Computed values

At the PET-OMat-S (machine-learned potential) level, Ba3SeTe2 in P-6m2 (P-6m2 order with 19% unlike pairs) shows a mean atomic volume of 42.2 Å³ per atom. At the DFT-PBE level, Mn3Pd2Ni2 in R3m (remark: not the ground state; doubtful) shows a mean atomic volume of 12.7 Å³ per atom. At the DFT-PBEsol level, Na2NbO6Ta in R-3 shows a mean atomic volume of 11.9 Å³ per atom. At the WC level, sodium telluride (Na2Te) in P6_3/mmc shows a mean atomic volume of 27.6 Å³ per atom. As measured, Na2Te (Fm-3m) has a volume of 32.60 Å³/atom (diffraction). At the PET-MAD-S 1.6 (machine-learned potential) level, zirconium carbide (ZrC) in P6_3mc shows a mean atomic volume of 16.4 Å³ per atom. When ZrC (Fm-3m) is measured, the volume is 12.98 Å³/atom (298 K, diffraction). According to SevenNet-l3i5 (machine-learned potential), NiMn2S4 in Fd-3m has a mean atomic volume of 16.1 Å³ per atom. At the DFT-PBE level, K2CuBiI6 in Fm-3m shows a mean atomic volume of 41.9 Å³ per atom. At the rigid-ion Morse (force field) level, tetragonal perovskite barium titanate (+2% uniaxial strain along [100]) (remark: doubtful) shows a mean atomic volume of 12.9 Å³ per atom. Experimentally, unstrained BaTiO3 (P4mm) has a volume of 12.85 Å³/atom (diffraction).